Simulation summary

Q: What does HSE give for Y3CoTe (#11)?
A: The energy of formation is -0.60 eV per atom.

Q: What does PBE0 give for RbFeGaF6 (#149)?
A: The calculated band gap is 4.34 eV.

Q: What does r²SCAN give for Pd2B (#140)?
A: The volume is 11.7 Å³ per atom.
As measured, Pd2B (Pnnm) has a volume of 12.47 Å³/atom (diffraction).

Q: What does HSE give for argyrodite Li6PSe5Cl?
A: The calculated band gap is 2.28 eV.

Q: What does HSE06+D3 give for C7H6As2 (#4) (on the lattice of C7H6P2)?
A: The mean electron mass is 2.03 electron masses.

Task: estimate the vdW-DF2 result for Fe4Co2PtNi3 (#38).
Answer: density of states within about 0.2 eV of the Fermi level 0.820 states/eV per atom, spin polarisation near the Fermi level -44.44 % and largest spin moment on one atom 2.683 μB

Q: What does BLYP give for ScNbN2 (#164) (remark: doubtful: it includes the strain energy of another functional's geometry)?
A: The energy of formation is -1.67 eV per atom.

Task: estimate the GGA-PBEsol result for MoWN2 (#187) (at 5 GPa).
Answer: volume 9.9 Å³ per atom

Task: estimate the WC result for Nb4InSnC2 (#187).
Answer: density of states within about 0.2 eV of the Fermi level 0.493 states/eV per atom

Q: What does r²SCAN give for Pd2InTe (P-6m2)?
A: The density is 9.135 g/cm³, the mean distance to the nearest neighbour is 2.759 Å, the lattice constant a is 4.092 Å, the lattice constant c is 5.706 Å and the mean distance from the In site to its 6 nearest neighbours is 2.761 Å.

Q: What does r²SCAN give for ScH3 (#167) (at 10 GPa)?
A: The volume is 8.7 Å³ per atom.

Task: estimate the DFT-LDA result for Cu2ZnPbS4 (#121) (remark: doubtful: it includes the strain energy of another functional's geometry).
Answer: energy of formation -0.45 eV per atom

Q: What does MACE-MPA-0 (machine-learned potential) give for BaLi2O2 (#141)?
A: The energy of formation is -2.01 eV per atom.

Task: estimate the rev-vdW-DF2 result for Pd2CuSn (#123).
Answer: density of states within about 0.2 eV of the Fermi level 0.411 states/eV per atom and mean Fermi velocity 6.689 10⁵ m/s

Task: estimate the HSE result for K2TeBrCl5 (#107) (+2.4% uniaxial strain along [100], other dimensions held) (remark: doubtful: this method may have relaxed the cell to another structure than the given one).
Answer: calculated smallest direct gap 3.428 eV, energy relative to the unstrained cell 0.113 meV/atom and uniaxial stress, positive in tension 0.276 GPa

Task: estimate the GLLB-SC result for Ta4Ir5P5 (I-4).
Answer: calculated band gap 1.55 eV

Task: estimate the GGA-PBEsol result for CuScO2 (#43).
Answer: mean electron mass 1.78 electron masses

Task: estimate the MN15 result for SrAg2SnS3Se (P1).
Answer: calculated band gap 2.56 eV

Task: estimate the GGA-PBEsol result for Re3Fe3Ga2 (#47) (remark: doubtful).
Answer: reflectance at 589 nm 59.47 %, extinction coefficient at 589 nm 3.797 and extinction coefficient at 193 nm 2.222

Task: estimate the MN12-SX result for Sb3Se4 (R-3m) (-3.6% uniaxial strain along [11-20]).
Answer: density of states within about 0.2 eV of the Fermi level 0.194 states/eV per atom

Task: estimate the PET-OMAD-S (machine-learned potential) result for L12 TiPt3 (-0.5% uniaxial strain along [001]).
Answer: volume 14.8 Å³ per atom
When unstrained TiPt3 (Pm-3m) is measured, the volume is 14.80 Å³/atom (diffraction).

Task: estimate the DFT-LDA result for Ru2CoPt4Al (#123) (on the lattice of Ru2CoPt4Cu).
Answer: density of states within about 0.2 eV of the Fermi level 1.241 states/eV per atom, spin polarisation near the Fermi level -20.25 % and largest spin moment on one atom 1.624 μB

Task: estimate the MGGAC result for Sc3TiO (#221) (on the lattice of Sc3SnO).
Answer: net moment 0.68 μB per atom

Task: estimate the r²SCAN result for Sr2CaRuO6 (#87) (-0.8% biaxial strain in the (001) plane).
Answer: lattice constant a 5.634 Å, lattice constant c 8.446 Å, density 5.108 g/cm³, mean distance to the nearest neighbour 2.074 Å, shortest distance from Ru to its first shell of neighbours 1.889 Å and longest distance from Ru to its first shell of neighbours 1.958 Å

Q: What does PET-OMat-S+D3(BJ) (machine-learned potential) give for MgZn3Se2Te2 (Pmm2)?
A: The lowest optical phonon at the zone centre (negative if imaginary) is 40.51 cm⁻¹.

Task: estimate the r²SCAN result for Ag3Cd2AsO6 (#12).
Answer: density 7.074 g/cm³, mean distance to the nearest neighbour 1.987 Å, lattice constant a 5.596 Å, lattice constant b 9.755 Å, lattice constant c 6.512 Å and β of the conventional cell 108.2 °

Q: What does SevenNet-0 (machine-learned potential) give for V4Ir4Zn3Cu (I4mm)?
A: The energy of formation is -0.37 eV per atom.

Task: estimate the r²SCAN result for 21R-SiC (+4.5% shear strain between [1-100] and [0001]).
Answer: hole mass (harmonic mean over directions) 0.566 m_e, energy relative to the unstrained cell 11.53 meV/atom and shear stress 7.943 GPa
Experimentally, unstrained SiC (6H, P63mc) has a hole mass of 1 m_e.

Q: What does GGA-PBEsol give for La3Ni2N6 (I4/mmm)?
A: The density of states within about 0.4 eV of the Fermi level is 0.665 states/eV per atom.

Q: What does SCAN0 give for ZrS3 (#11)?
A: The calculated band gap is 2.93 eV.
In experiments on it, the optical gap is 2.17 eV (monoclinic, single crystal, optical transmission).

Q: What does r²SCAN give for Ni2AuAl (#123)?
A: The volume is 12.8 Å³ per atom.

Task: estimate the PET-OMAD-S (machine-learned potential) result for Zr2N2Te (P63/mmc).
Answer: volume 16.3 Å³ per atom